Within DFT (PBEsol), MgHg2ZnTe4 in P-4m2 (remark: without LO-TO splitting) is found to have a highest phonon wavenumber at q = 0 (without LO–TO splitting) of 269 1/cm.
Within HSE06 hybrid DFT, Mg3Rh2CuIn3 in P-62m (remark: without LO-TO splitting) is found to have a highest phonon wavenumber at q = 0 (without LO–TO splitting) of 273 1/cm.
Within HSE06 hybrid DFT, IrCu3 in Pmmm is found to have a lowest optical phonon frequency at Γ (imaginary shown as negative) of 72.89 1/cm.
Within SOGGA, Sn4Ge7C in P3m1 is found to have a V/N of 24.2 Å3/atom.
ZrAl2Ga in P4/mmm was studied in DFT (PBEsol), where its product of resistivity and electron mean free path, averaged over directions equals 9.123 10⁻¹⁶ Ω m², its bulk resistivity × MFP, basal plane equals 9.454 10⁻¹⁶ Ω m², its out-of-plane (c-axis) ρλ product equals 8.527 10⁻¹⁶ Ω m², its polycrystalline Poisson's ratio ν (Hill average) equals 0.269, its longitudinal sound speed in the polycrystalline material equals 5.868 km s⁻¹ and its polycrystalline shear wave velocity equals 3.299 km s⁻¹.
Within MACE-MPA-0 (machine-learned potential), BeCu2SnTe4 in I-4 is found to have a formation energy per atom of -0.22 eV atom⁻¹.
ZrTi2Ag3Zn3In3 in Cmm2 was studied in r2SCAN meta-GGA, where its formation energy per atom equals -0.16 eV atom⁻¹.
TiRh2NiB in P4/mmm was studied in MACE-MPA-0 (machine-learned potential), where its G_VRH equals 71.56 GPa, its E_Hill equals 193.2 GPa, its elastic constant C11 equals 412.6 GPa, its elastic constant C12 equals 137.5 GPa, its elastic constant C13 equals 114.8 GPa and its elastic constant C33 equals 372.3 GPa.
Within DFT (PBEsol), CaSiTeO6 in P-6c2 is found to have a V/N of 11.9 Å3/atom.
Within DFT (PBEsol), BaLaPd2P2 in P-3m1 (at 6 GPa) (remark: without LO-TO splitting) is found to have a highest phonon wavenumber at q = 0 (without LO–TO splitting) of 324 1/cm.
HfNbSn in Fmm2 was studied in r2SCAN meta-GGA, where its DOS near E_F (about ±0.4 eV) equals 0.773 states/eV per atom, its highest phonon frequency at q = 0 for the cell used in the calculation equals 205.0 1/cm and its excess enthalpy over a mechanical mixture of I4/mmm Nb2Sn and I4/mmm Hf2Sn equals 16.61 meV per atom.
Within PET-OMAD-S (machine-learned potential), sinoite (Si2N2O) is found to have a V/N of 12.0 Å3/atom. Measurements on it find a volume of 11.76 Å³/atom (diffraction).
In2GaAlAs4 in R3m was studied in PET-OMAD-S+D3(BJ) (machine-learned potential), where its V/N equals 24.7 Å3/atom.
Within r²SCAN+rVV10, Ta3Ni in P4/mmm is found to have a calculated band-gap energy of 0.00 eV.
Within DFT (PBEsol), Sr2AlTaO6 in P4/mmm is found to have a formation energy per atom of -3.12 eV atom⁻¹.
TiCu2Al2 in I4/mmm was studied in HSE06 hybrid DFT, where its DOS near E_F (about ±0.2 eV) equals 0.302 states/eV per atom, its spin polarisation of the electronic states near the Fermi level equals -2.77 % and its largest on-site spin moment equals 0.772 μB.
Within DFT (PBEsol), Sc4CuRu3 in Im-3m is found to have a formation energy per atom of -0.48 eV atom⁻¹.
Within MACE-MPA-0 (machine-learned potential), NaBeN in P6_3/mmc is found to have an incompressibility of 94 GPa.
Within DSH, LiAg2Sc3O6 in C2/m is found to have a calculated band-gap energy of 4.90 eV.
B4PAsSb2 in R3m (+1% uniaxial strain along [11-20]) was studied in DFT-LDA, where its ΔE vs. the undeformed cell equals 1.156 meV per atom and its stress along the uniaxial loading direction (positive for tension) equals 2.495 GPa.
Nb2WSi6 in C222 was studied in PBEsol+DMFT, where its largest long-lived d-shell local moment in the paramagnetic state equals 0.053 μB, its max. instantaneous d moment equals 1.709 μB and its m*/m_band equals 1.048.
KNaIn2IBr3 in Pm was studied in r2SCAN meta-GGA (remark: doubtful), where its electron band mass equals 0.42 m_e.
Within DFT (PBEsol), WSiC2 in Pmc2_1 is found to have a formation energy per atom of 0.32 eV atom⁻¹.
Sc2AsSe in C2/m was studied in PET-MAD-S 1.6 (machine-learned potential), where its V/N equals 20.5 Å3/atom.
Within PET-OMat-S (machine-learned potential), FeCo2Ni5 in P2/m is found to have a polycrystalline shear wave velocity of 3.205 km s⁻¹ and an elastic Debye temperature θ_D of 479.9 K.
Within r²SCAN+rVV10, NbMoCN in R3m (on the lattice of NbZrCN) is found to have a DOS near E_F (about ±0.2 eV) of 0.424 states/eV per atom and a mean Fermi velocity ⟨v_F⟩ of 4.804 10⁵ m/s.
Within r2SCAN meta-GGA, NiC2N2SeS in Cm (+1.5% uniaxial strain along [010]) is found to have a largest on-site spin moment of 1.467 μB.
Within HSE06 hybrid DFT, CsNO2 in Imm2 is found to have a calculated band-gap energy of 4.47 eV.
Nb6CN5 in P-6m2 was studied in HSE06 hybrid DFT, where its formation energy per atom equals -1.13 eV atom⁻¹.
Hg2Mg2Se3Te in P-4m2 was studied in DFT (PBEsol), where its lowest optical phonon frequency at Γ (imaginary shown as negative) equals 15.34 1/cm.
Within DFT-LDA, Ir3Co in Pm-3m is found to have a V/N of 13.0 Å3/atom.
Within DFT-LDA, In3P2As in I-4m2 is found to have a calculated E_g^dir of 0.267 eV.